Simulation summary

[PBEsol] V6CrGe [Pm-3], [001] axis strained uniaxially by -1.2%: volume = 12.7 Å³ per atom
[SCAN] orthorhombic KCNS, [100] axis strained uniaxially by +1% (remark: doubtful: the result may have an error that comes from the set-up or the analysis): electron effective mass = 1.02 electron masses
[HSE06] Sn4Se3Te, two-dimensional structure, biaxial in-plane strain ε = +0.75%: mean distance to the nearest neighbour = 2.732 Å, height between the outermost atoms = 2.950 Å, shortest distance from Te to its first shell of neighbours = 2.903 Å, longest distance from Te to its first shell of neighbours = 3.447 Å
[HSE06+D3(BJ)] PbH3BrClF [Pnma], at 4 GPa: theoretical smallest direct gap = 3.554 eV, hole mass (harmonic mean over directions) = 0.882 m_e
[HSE06] Y3GaO6 [Cmc21], (001) biaxial strain, ε = +1%: lattice constant a = 8.919 Å, lattice constant b = 11.20 Å, lattice constant c = 5.361 Å, density = 5.365 g/cm³, mean distance to the nearest neighbour = 2.031 Å, shortest distance from Y to its first shell of neighbours = 2.195 Å; vs lab value: Y3GaO6 (Cmc21): a = 8.843, b = 11.098, c = 5.398 Å (powder, 295 K, X-ray diffraction, on the paper's own axes)
[HSE06] BaTl2Se2O8 [R-3m], under +3.6% shear between [0001] and [11-20] (remark: doubtful): hole mass (harmonic mean over directions) = 2.419 m_e
[MVS] Zr12In2BiPb [Fm-3]: theoretical band gap = 0.00 eV
[HSE06@PBE] CsLuCl2Br2 [R3m], at 1.5 GPa: theoretical smallest direct gap = 5.898 eV